rev-vdW-DF2 predicts that La2SbI2 (space group R-3m) has a cell volume per atom of 38.7 Å^3/atom.
r²SCAN+rVV10 gives the platinum silver germanide Pt23Ag8Ge5 (space group C2, monoclinic) a ΔH_f of -0.18 eV/atom.
r²SCAN+rVV10 predicts that CsCaPt5Sb2 (space group P4/mmm) has a cell volume per atom of 22.9 Å^3/atom.
r²SCAN+rVV10 predicts that cadmium metagermanate ilmenite (space group R-3, rhombohedral) has a cell volume per atom of 11.2 Å^3/atom. As measured, CdGeO3 (C2/c) has a volume of 13.41 Å³/atom (diffraction).
r²SCAN+rVV10 gives Cs2PtAs2 (space group Cmcm) a total magnetic moment per atom of 0.00 μB per atom.
r²SCAN predicts that anhydrite (CaSO4) (space group Cmcm) has an electronic contribution to the dielectric constant from r2SCAN of 2.61. As measured, it has an electronic permittivity of 2.5 (anhydrite, polycrystal, at optical frequencies).
r²SCAN gives the potassium strontium tantalum oxide KSr5TaO8 (space group I4mm, tetragonal) a cell volume per atom of 16.5 Å^3/atom.
GGA-PBEsol predicts that strained GaIn3As3Sb with ε = −1% has an energy relative to the phase-separated binaries of 36.0 meV/atom.
r²SCAN gives the (01-12) face of geikielite (magnesium titanium trioxide) a surface formation energy of 1.34 J/m².
PBE (216 sites) predicts that the NV⁻ center in 3C-SiC with three side Sn atoms under (+2, +2, −2)% strain has a ZFS parameter D of 1026 MHz, an isotropic part of the ¹³C hyperfine tensor at C1 of 75.1 MHz and a dipolar coupling constant b for ¹³C on site C1 of 20.7 MHz.
PBE-D4 predicts that SiGeO4 zeolite TON with 10 bridging CF2 groups has an elastic stiffness under uniform volumetric strain of 30.3 GPa, a static dielectric constant ε_s of 4.40 and a H2O binding energy of 22.9 kJ/mol.
r²SCAN gives the lithium strontium niobium oxide LiSr3NbO6 (space group R-3c, rhombohedral) a cell volume per atom of 14.1 Å^3/atom.
r²SCAN gives the defect complex formed in monoclinic HfO2 by adding 1 N and 1 Si and removing 1 O (+2 charge state, configuration 845205) a ΔE vs. initial structure of -1.47 eV.
r²SCAN gives the molybdenum manganese boride Mo2MnB4 (space group Immm, orthorhombic) a ρ of 7.31 g cm⁻³, an energy relative to competing phases of 98 meV/atom, a cohesive energy (E_coh) of 5.99 eV/atom and a total density of states (TDOS) at E_F of 0.36 per eV per atom.
r²SCAN+rVV10 predicts that the (0001) face of thallium scandium selenide TlScSe2 (space group P6_3/mmc, hexagonal) has a surface formation energy of 0.34 J/m².
r²SCAN gives the (10-10) face of platinum silicide Pt2Si3 (space group P6_3/mmc, hexagonal) (another cut) a surface formation energy of 1.41 J/m².
r²SCAN gives Ni3RhAs3Te2 (space group R3m, rhombohedral) a ΔH_f of -0.30 eV/atom.
GGA-PBEsol gives GaIn3PAs3 on Ga2AsSb at −1% strain, cation first a strain magnitude in the barrier of 1.69 %.
r²SCAN gives AlN: AlN with 3 N, 1 Sc and 1 Si added, and 2 Al removed, in charge state +1, structure 7fcc37 a ΔE vs. initial structure of -0.35 eV.
r²SCAN gives the platinum aluminum hydride Pt4Al4H (space group R3, rhombohedral) (no spin) a ρ of 12.28 g cm⁻³, a cohesive energy (E_coh) of 5.23 eV/atom and a total density of states (TDOS) at E_F of 0.245 per eV per atom.
r²SCAN predicts that the cesium lutetium arsenide Cs3LuAs2 (space group Ibam, orthorhombic) has a ρ of 4.71 g cm⁻³, an energy relative to competing phases of -20 meV/atom and a cohesive energy (E_coh) of 2.88 eV/atom.
r²SCAN+rVV10 gives the (011) face of La2C2Te (space group Cmcm, orthorhombic) a surface formation energy of 1.11 J/m².
r²SCAN+rVV10 predicts that CsSb2Se4 (space group P-1, triclinic) has a ΔH_f of -0.61 eV/atom.
HSE predicts that Be3ZnPo2Te2 (space group Pm, monoclinic) has a calculated energy gap of 2.01 eV.